Au5Ag (P4/mmm) | r2SCAN+SOC | mean density of states in a window of roughly ±0.4 eV centred on EF 0.292 states/eV per atom
GaTaO4 (Pnc2) | OFR2 | calculated band-gap energy 3.50 eV [measured: GaTaO4 (P2/c): band gap = 4.61 eV (powder, diffuse reflectance)]
Pd6SnTe2(1 0 0) surface (I4mm), t_film = 6.0 Å | HSE12s | electron work function 4.78 eV
Cs2Rb2RhO4 (Cm) | r²SCAN | threshold energy for strong absorption (10 per micrometer) 1.961 eV | reflectance at 589 nm 24.08 % | 589 nm refractive index 2.658 | optical constant k at λ = 589 nm 0.789 | 193 nm refractive index 1.745 | optical constant k at λ = 193 nm 1.219
Mg4ZnIn5 (P-1), Mg(i)⁰ defect, 30-atom supercell | HSE (remark: doubtful: a label or description may not fit the structure that was computed) | mean density of states in a window of roughly ±0.4 eV centred on EF 0.329 states/eV per atom
PdPtNi3 (Pm) | GGA-PBEsol | net magnetic moment μ 0.54 Bohr magnetons per atom
YCu6Ga6 (C2/m), Vac(Cu)⁰ defect (site 2 of 2), 26-atom supercell | SOGGA11 | mean density of states in a window of roughly ±0.4 eV centred on EF 0.285 states/eV per atom
FeCo2Al3(1 1 0) surface (P4/mmm), t_film = 6.0 Å | GGA-PBEsol | mean density of states in a window of roughly ±0.2 eV centred on EF 0.837 states/eV per atom | spin polarization P close to the Fermi level -39.92 % | largest single-site spin moment (m_max) 2.037 μB
AgCuAl2 (P3m1), Zn(Al) defect (next to 3 Ag and 9 Al), 1 of 18 replaced | HSE | energy of substitution 0.06 eV
VMo3 (Fm-3m) | PET-OMat-S (machine-learned potential) | incompressibility 237 GPa
BaPdCu5P2 (P4/mmm), Se substituting for P, 1 in 8 | HSE | mean density of states in a window of roughly ±0.4 eV centred on EF 0.171 states/eV per atom
La6SiP2Se3 (C2/m), neutral P vacancy, 36-atom cell, from the pure elements | PET-OMat-S (machine-learned potential) | formation energy E_f 3.90 eV
Nb3Mo3Al2C4 (P3m1), neutral Al vacancy (next to 6 Al and 6 Mo), 48-atom cell, from the pure elements | GGA-PBEsol | formation energy E_f 1.88 eV
Zr2AuAg (I4/mmm), (100) surface, 10.6 Å film | HISS | electron work function 3.70 eV
TiNi2CuAl2(0 1 0) surface (Amm2), t_film = 8.5 Å | GGA-PBEsol | E_surf 1.65 J/m²
Y2Pt2In3(0 0 1) surface (C2/m), t_film = 20.3 Å | r²SCAN | mean density of states in a window of roughly ±0.2 eV centred on EF 0.598 states/eV per atom
LaAu2, (110)-oriented slab, thickness: approx. 8 Å | GGA-PBEsol | mean density of states in a window of roughly ±0.2 eV centred on EF 0.766 states/eV per atom
La2IrRhP2O2 (P-4m2) | r²SCAN | a 4.021 angstrom | lattice parameter c 8.612 angstrom
ZrVAg(1 0 1) surface (P4/nmm), t_film = 11.8 Å | r2SCAN+SOC | mean density of states in a window of roughly ±0.2 eV centred on EF 0.965 states/eV per atom
Fr2SnI4, (100)-oriented slab, about 12 Å thick, orientation given in the ordered crystal's axes, with chlorine in place of the outermost iodine | r²SCAN | calculated band-gap energy 1.78 eV
Ag2Cu7(11-20) surface (P-31m), t_film = 9.1 Å | HSE (remark: doubtful: it includes the strain energy of another functional's geometry) | E_surf 1.20 J/m²
GeSi2(0 0 1) surface (Pmna), 11.0-Å-thick slab passivated with hydrogen | r²SCAN | IP 4.83 eV
Ag3AsO4 (P-43n), Ga(As) defect, 1 of 4 replaced | r²SCAN | mean density of states in a window of roughly ±0.4 eV centred on EF 0.424 states/eV per atom
K2MgSnTe4 (I-42m) | PET-OMat-S+D3(BJ) (machine-learned potential) | minimum optical phonon frequency ω_min at the Γ point (imaginary modes negative) 50.96 1/cm
Ag2ZnSiO4 (I-4) | GGA-PBEsol (remark: doubtful: the gap is so narrow that the bands may be inverted) | hole conductivity effective mass (directional harmonic mean) 2.054 m₀
TaS2 (R-3m), Te(S) defect (site 2 of 2), 1 of 16 replaced | r2SCAN+D3(BJ) | mean density of states in a window of roughly ±0.4 eV centred on EF 0.446 states/eV per atom
ScAuZnIn (F-43m) | r2SCAN+SOC (remark: doubtful: it includes the strain energy of another functional's geometry) | ΔHf -0.52 eV per atom
Ti2MoGa2 (P4/mbm) | r²SCAN | calculated band-gap energy 0.00 eV
BaN6 (P21/m), As(N) defect (site 5 of 6), 1 of 48 replaced | HSE (remark: doubtful: two programs disagree under PBEsol) | mean distance between the dopant and its 2 nearest neighbours 1.626 angstrom
Ni3GeTe2 (P63/mmc) | DFT-LDA | calculated band-gap energy 0.00 eV
MnB4 (Pnnm) | r²SCAN | net magnetic moment μ 0.14 Bohr magnetons per atom
Ba2LaRhO6 (Fm-3m) | HSE | largest single-site spin moment (m_max) 1.298 μB